{"formula": "BiInO3", "sg": "Pna21", "xc": "DFT (r2SCAN)", "volume [Å³ per atom]": 14, "experiment": "volume 13.99 Å³/atom (diffraction)"}
{"formula": "cubic PbCo₂Nb", "sg": "Fm3̄m, cubic", "case": "on the lattice of NbCo2Sn", "xc": "DFT (PBEsol)", "density of states within about 0.2 eV of the Fermi level [states/eV per atom]": 1.226, "mean Fermi velocity [10⁵ m/s]": 1.563, "spin polarisation near the Fermi level [%]": -63.51, "largest spin moment on one atom [μB]": 0.720}
{"formula": "Ag4BaAs2", "sg": "R-3m", "xc": "DFT (PBEsol)", "density of states within about 0.2 eV of the Fermi level [states/eV per atom]": 0.131}
{"formula": "AlGaWO6", "sg": "P-31c", "xc": "DD-RSH-CAM", "calculated band gap [eV]": 4.7}
{"formula": "rhombohedral LuAgS₂", "sg": "R3̄m, rhombohedral", "xc": "DFT (PBEsol)", "elastic constant C13 [GPa]": 59.72, "elastic constant C33 [GPa]": 91.84, "elastic constant C44 [GPa]": 5.24, "Poisson's ratio (Hill average)": 0.400}
{"formula": "rhombohedral NbCr₃Ag₂S₈", "sg": "R3̄m, rhombohedral", "case": "spins up-up-down", "xc": "DFT (LDA)", "largest spin moment on one atom [μB]": 2.429, "energy relative to the parallel start [meV per Cr atom]": 25.88}
{"formula": "V3IrN", "sg": "Pm-3m", "xc": "BEEF-vdW", "density of states within about 0.2 eV of the Fermi level [states/eV per atom]": 0.846, "shear modulus (Hill average) [GPa]": 117.2, "Young's modulus (Hill average) [GPa]": 305.6, "elastic constant C11 [GPa]": 459.5, "elastic constant C12 [GPa]": 158.7, "elastic constant C44 [GPa]": 99.16}
{"formula": "trigonal Mo₃NbCN₃", "sg": "P3m1, trigonal", "xc": "AM05", "density of states within about 0.2 eV of the Fermi level [states/eV per atom]": 0.342}
{"formula": "Ga4SiC4", "sg": "P63mc", "xc": "DFT (r2SCAN)", "formation energy [eV per atom]": 0.3}
{"formula": "monoclinic Ga₂Cu₂AgAu₂", "sg": "C2/m, monoclinic", "xc": "DFT (PBEsol)", "formation energy [eV per atom]": -0.1}
{"formula": "monoclinic HgCu₂GeSeTe₃", "sg": "Cm, monoclinic", "case": "+2.4% biaxial strain in the (001) plane", "xc": "CHGNet 0.3.0 (machine-learned potential)", "volume [Å³ per atom]": 28}
{"formula": "rhombohedral Rh₃PtCo₄", "sg": "R3m, rhombohedral", "case": "at 10 GPa", "xc": "MACE-MPA-0 (machine-learned potential)", "volume [Å³ per atom]": 13}
{"formula": "Co10CuPd", "sg": "Cm", "xc": "EAM (force field)", "bulk modulus [GPa]": 178}
{"formula": "Nb3Ru5Ni4", "sg": "Pmmm", "case": "-3% biaxial strain in the (100) plane, other dimensions held", "xc": "HISS", "density of states within about 0.4 eV of the Fermi level [states/eV per atom]": 0.417, "energy relative to the unstrained cell [meV/atom]": 52.00, "mean in-plane stress, positive in tension [GPa]": -22.70}
{"formula": "K5CoSeO2", "sg": "P4/mmm", "xc": "MS-PBEl", "net magnetic moment [μB per atom]": 0.2}
{"formula": "tetragonal HgPb₃Se₄", "sg": "P4/mmm, tetragonal", "xc": "DFT (r2SCAN)", "formation energy [eV per atom]": -0.5}